According to SevenNet-0 (machine-learned potential), monoclinic VTi$_2$HfO$_8$ [Cm] has a bulk modulus of 155 GPa.
At the DFT (LDA) level, a film, in (100) orientation, of CuAl$_2$ (thickness of about 13 Å, with substitution of the outermost Cu by Ru) (remark: doubtful) shows a density of states within about 0.2 eV of the Fermi level of 0.624 states/eV per atom.
At the DFT-r2SCAN level, Mn substituting for V in A15 V3Si [Pm-3n] (1 in 24) shows a density of states within about 0.4 eV of the Fermi level of 1.116 states/eV per atom.
According to r2SCAN+D3(BJ), the (001) surface plane of β-caesium chloride (film thickness 6.9 Å) has an ionization potential of 6.01 eV. As measured, CsCl (Pm-3m) has an ionisation energy of 7.71 eV (photoelectric threshold).
According to DFT-PBE, RuNiGe2 [P4/mmm] has a lattice constant a of 3.050 Å, a lattice constant c of 5.811 Å, a density of 9.367 g/cm³, a mean distance to the nearest neighbour of 2.585 Å and a shortest distance between two atoms of 2.568 Å.
According to DFT-PBE, the (100) surface plane of orthorhombic ordered Hf$_{0.5}$Zr$_{0.5}$O$_2$ [Pmmn] (film thickness 5.4 Å) has an ionization potential of 4.87 eV.
At the DFT-PBE level, the (100) surface of Ga2Al3P2As3 [Imm2] (6.0 Å film) shows a theoretical band gap of 0.41 eV.
At the DFT-HSE06 level, a sheet of SnO [Pnma] (4 layers) shows an electron affinity of 2.96 eV. When SnO (P4/nmm) is measured, the electron affinity is 3.8 eV (printed film about 4 nm thick, UPS).
At the DFT-PBEsol level, 2H-gallium monoarsenide shows a volume of 23.0 Å³/atom. Measurements on GaAs (F-43m) find a volume of 22.59 Å³/atom (diffraction).
According to DFT-r2SCAN, monoclinic Al$_2$VMn$_3$B$_4$ [Cm] has a density of 5.679 g/cm³, a mean distance to the nearest neighbour of 1.999 Å, a lattice constant a of 5.766 Å, a lattice constant b of 5.814 Å, a lattice constant c of 5.647 Å and a β of the conventional cell of 104.8 °.
According to RPBE, the (10$\bar{1}$0) surface plane of Mn$_2$Sc Laves phase (film thickness 8.4 Å) (remark: doubtful) has a theoretical band gap of 0.00 eV.
At the DFT-r2SCAN level, the (001) surface plane of bcc elemental iron [Im$\bar{3}$m] (film thickness 17.0 Å) shows a work function of 3.74 eV. Experiment gives it a work function of 4.68 eV (bcc, single crystal, (001) face).